{"formula": "(010) monoclinic AgS surface", "sg": "C2/c, monoclinic", "case": "6.4 Å film", "xc": "PW91", "density of states within about 0.2 eV of the Fermi energy [states/eV per atom]": 1.009}
{"formula": "trigonal Ge6SiC", "sg": "P3m1, trigonal", "xc": "DFT-PBE", "density of states within about 0.4 eV of the Fermi energy [states/eV per atom]": 0.106}
{"formula": "(010) orthorhombic GeSc2Se2Te2 surface", "sg": "Imm2, orthorhombic", "case": "8.5 Å film", "xc": "HSEsol", "theoretical minimum direct energy gap [eV]": 1.402}
{"formula": "HfC", "case": "(001)-oriented slab, about 12 Å thick, with Nb for the outermost Hf", "xc": "DFT (LDA)", "density of states within about 0.2 eV of the Fermi energy [states/eV per atom]": 0.164}
{"formula": "rhombohedral HfNbCN", "sg": "R3m, rhombohedral", "case": "neutral C-on-N antisite, 28-atom cell", "xc": "DFT-PBEsol", "density of states within about 0.4 eV of the Fermi energy [states/eV per atom]": 0.303}
{"formula": "(110) chalcopyrite CdSnAs2 surface", "case": "4.3 Å film", "xc": "PET-OMat-S (machine-learned potential)", "surface formation energy [J/m²]": 0.4}
{"formula": "BaMgC2O6", "sg": "R-3m", "xc": "DFT-r2SCAN", "average volume per atom [Å^3/atom]": 12, "experiment": "volume 12.21 Å³/atom (diffraction)"}
{"formula": "ordered In0.25Ga0.75Se", "case": "2D form", "xc": "PBEsol+D3", "remark": "doubtful", "ionization energy [eV]": 5.7}